First-principles data

HLE16 predicts that ilmenite-type CoMnO₃ has a highest spin magnetic moment among all atomic sites of 3.714 μB. DFT-LDA predicts that the neutral Al vacancy (V_Al) (site 7 of 7) in Al₇As₃InP₅ (#8) (32-atom cell) (remark: doubtful: the cell, or its vacuum, may be too small for this result) has a highest spin magnetic moment among all atomic sites of 0.349 μB. r²SCAN gives O₁₂ReSc₆ (#148) a highest spin magnetic moment among all atomic sites of 0.536 μB. r²SCAN gives the neutral O vacancy (V_O) (next to 1 Ni and 2 Ti) in NiO₅Ti₂ (#63) (48-atom cell) a highest spin magnetic moment among all atomic sites of 1.657 μB. HSE gives a Ru-on-Ge substitution (Ru_Ge) in pyrochlore Ge₂In₂O₇ (1 in 8) (remark: doubtful: differences from other cells or methods may come from unequal k-meshes, smearings or other settings) a highest spin magnetic moment among all atomic sites of 1.377 μB. TASK gives AlCoMn₂ (#216) (remark: doubtful: the moment doesn't fit the electron count, so bands are partly filled on this k-mesh) a highest spin magnetic moment among all atomic sites of 3.782 μB. HSE predicts that the (100) surface of FeNi₂Pt (#139) (3.6 Å film) (remark: doubtful: the result may have an error that comes from the set-up or the analysis) has a highest spin magnetic moment among all atomic sites of 3.440 μB. TASK gives AsO₈PScV (#8) a highest spin magnetic moment among all atomic sites of 1.987 μB. DFT-LDA predicts that CaMnGe2O7 (C2) has a highest spin magnetic moment among all atomic sites of 2.601 μB. GGA-PBEsol predicts that the (100) surface of CeKSe₄ (#125) (6.3 Å film) has a highest spin magnetic moment among all atomic sites of 0.801 μB. HSEsol gives the (010) surface of TiVO4 (Imm2) (5.6 Å film) a highest spin magnetic moment among all atomic sites of 0.845 μB. DFT-LDA gives the (110) surface of MgNNi (#123) (13.2 Å film) (remark: doubtful) a highest spin magnetic moment among all atomic sites of 0.042 μB. DFT-LDA predicts that a neutral W vacancy (site 3 of 4) in W2Se3Te (P3m1) (36-atom cell) has a highest spin magnetic moment among all atomic sites of 0.000 μB. HISS gives a sheet of MoSn4S10 (C2/m) (2 layers) a highest spin magnetic moment among all atomic sites of 1.498 μB. HSE predicts that alpha-Sr2CrO4 (I4/mmm) has a highest spin magnetic moment among all atomic sites of 2.177 μB. r²SCAN gives CrI₃Rb (#2) a highest spin magnetic moment among all atomic sites of 3.814 μB. optPBE-vdW predicts that the (11-20) surface of LiCeCu2P2 (P-3m1) (4.0 Å film) has a highest spin magnetic moment among all atomic sites of 0.869 μB. r2SCAN+rVV10 gives CoGe₂O₇Sr₂ (#113) a highest spin magnetic moment among all atomic sites of 2.537 μB. In the lab, it shows an ordered moment of 2.81 μB (for Co, 2.5 K, neutron powder diffraction). HSE12 predicts that IrNiO₄ (#109) has a highest spin magnetic moment among all atomic sites of 1.240 μB. HSE gives the (110) surface of GdCrO4 (I41/amd) (5.1 Å film) a highest spin magnetic moment among all atomic sites of 6.922 μB. GGA-PBEsol gives the neutral Sc vacancy (V_Sc) (site 1 of 5) in N₈Sc₅Y₃ (#6) (32-atom cell) a highest spin magnetic moment among all atomic sites of 0.212 μB. GGA-PBEsol gives the (11-20) surface of CdCl₆CrTl (#149) (6.5 Å film) a highest spin magnetic moment among all atomic sites of 2.616 μB. PBEsol+SOC predicts that K2NaUCl6 (Fm-3m) has a highest spin magnetic moment among all atomic sites of 2.465 μB and a magnitude of the largest atomic orbital magnetic moment of 4.402 μB. HSE predicts that a (010) thin film of F₄NiSr (about 7 Å thick (on the ordered crystal's own axes), with Br for the outermost F) has a highest spin magnetic moment among all atomic sites of 1.749 μB.